{"compound": "La₇YGe₃Se₅", "space_group": "R3m", "method": "PET-OMat-S (machine-learned potential)", "bulk modulus B0 [GPa]": 61}
{"compound": "Ti6IrCo", "space_group": "I4/mmm", "method": "PET-OMat-S (machine-learned potential)", "formation energy per atom [eV per atom]": -0.36}
{"compound": "Ta₅W₂VC₈", "space_group": "Cm", "system": "neutral missing C atom (next to 2 Ta, 2 V and 2 W), supercell of 48 atoms", "method": "r2SCAN+D3(BJ)-ATM", "density of states N(E) averaged over approximately EF ± 0.4 eV [states/eV per atom]": 0.372}
{"compound": "ordered GeSe₀.₅Te₀.₅", "space_group": "P2₁/m", "system": "free-standing 2D crystal, 2-layer-thick film", "method": "DFT-LDA", "remark": "doubtful: the cells may differ in a second way, such as a distortion that only some of them made, so their differences needn't come from the stated change", "calculated lowest direct bandgap [eV]": 0.415}
{"compound": "Cs2UBr6", "space_group": "Fm-3m", "system": "(111) surface, 19.1 Å film", "method": "HSE", "calculated band gap Eg [eV]": 3.06}
{"compound": "delafossite cuprous ferrite", "experiment": "ordered moment = 4.4 μB (for Fe, by neutron diffraction)", "method": "GGA-PBEsol", "remark": "doubtful: it relaxed to a cell whose proportions differ from the given one's by over 8%", "density of states N(E) averaged over approximately EF ± 0.4 eV [states/eV per atom]": 0.622, "spin polarization near the Fermi level [%]": -87.59, "highest spin magnetic moment among all atomic sites [μB]": 0.995}
{"compound": "ordered Sn₀.₅Ge₀.₅S₀.₂₅Se₁.₇₅", "space_group": "Pm", "system": "Ga substituting for Ge (next to 2 S and 4 Se), site fraction 1/4", "method": "rVV10", "cell length a [Å]": 6.683, "lattice parameter b [Å]": 3.842, "c [Å]": 11.43, "average bond length at the dopant site (6 nearest neighbors) [Å]": 2.644, "relative change in volume per atom [%]": -1.687}
{"compound": "(010)-oriented Ca₃Pt₄Si₂ surface", "space_group": "C2/m", "system": "6.4 Å slab", "method": "rMS-RPBEl", "density of states N(E) averaged over approximately EF ± 0.2 eV [states/eV per atom]": 0.462}
{"compound": "CsCl-type VRu", "system": "Mn substituting for vanadium, dopant: Mn, 12.5%", "method": "GGA-PBEsol", "density of states N(E) averaged over approximately EF ± 0.4 eV [states/eV per atom]": 1.312, "spin polarization near the Fermi level [%]": 4.83, "total spin moment ms of the cell [μB]": 4.618, "highest spin magnetic moment among all atomic sites [μB]": 3.409}
{"compound": "Ta₆VFe", "space_group": "I4/mmm", "method": "GGA-PBEsol", "density of states N(E) averaged over approximately EF ± 0.4 eV [states/eV per atom]": 1.021}
{"compound": "MgLaCuZn", "space_group": "F-43m", "system": "Ca substituting for Mg, 1 in 8", "method": "HSEsol", "density of states N(E) averaged over approximately EF ± 0.4 eV [states/eV per atom]": 0.449}
{"compound": "ordered PbSnMg₀.₅Cd₀.₅Se₃", "space_group": "C2", "method": "mBEEF", "electron band mass [mₑ]": 0.28}
{"compound": "V3Ni", "space_group": "Pm-3n", "system": "Mo substituting for V, 1 in 24", "method": "HSE", "density of states N(E) averaged over approximately EF ± 0.4 eV [states/eV per atom]": 0.837}
{"compound": "Ti2TaRu3", "space_group": "Cmmm", "system": "(010) surface, 13.0 Å film", "method": "vdW-DF3-opt1", "calculated band gap Eg [eV]": 0.00}
{"compound": "ScPtPdNi", "space_group": "Pmmm", "system": "Au substituting for Pd, site fraction 1/8", "method": "GGA-PBEsol", "ΔE_sub [eV]": 0.08}
{"compound": "GaBNP", "space_group": "P3m1", "method": "MS0", "calculated band gap Eg [eV]": 0.87}
{"compound": "NiAs-type aluminum arsenide", "space_group": "P6₃/mmc", "method": "BEEF-vdW", "remark": "doubtful", "density of states N(E) averaged over approximately EF ± 0.4 eV [states/eV per atom]": 0.215}
{"compound": "K2PbSn2Se4", "space_group": "C2/m", "system": "(010) surface, 4.2 Å film", "method": "r²SCAN", "ionisation energy [eV]": 4.90}
{"compound": "plutonium ditelluride (PuTe₂)", "space_group": "P4/nmm", "system": "neutral missing Te atom (5-fold site), in the tellurium-rich limit, using a cell of 24 atoms", "method": "PET-OMat-S (machine-learned potential)", "E_f [eV]": 2.22}
{"compound": "delafossite silver indium oxide", "system": "Te substituting for Ag, dopant: Te, 14.3%", "method": "r²SCAN", "total spin moment ms of the cell [μB]": 1, "highest spin magnetic moment among all atomic sites [μB]": 0.171}
{"compound": "MnGeS₄", "space_group": "C2/m", "system": "free-standing 2D crystal, thickness 1 layer", "method": "DFT-LDA", "E_vac − EF [eV]": 6.42}
{"compound": "CoVO4", "space_group": "C2/m", "system": "(001) surface, 11.8 Å film", "method": "r²SCAN", "surface energy σ [J/m^2]": 1.00}
{"compound": "ordered Sc₀.₅Al₀.₅N", "space_group": "Pmm2", "system": "neutral missing Al atom (site 1 of 3), supercell of 48 atoms", "method": "DFT-LDA", "calculated largest gap near EF [eV]": 0.799, "calculated electronic gap between occupied and empty levels [eV]": 0.000}
{"compound": "Ti2Mo2SSe7", "space_group": "P3m1", "method": "r2SCAN+D3(BJ)", "cell length a [Å]": 3.366, "c [Å]": 25.49}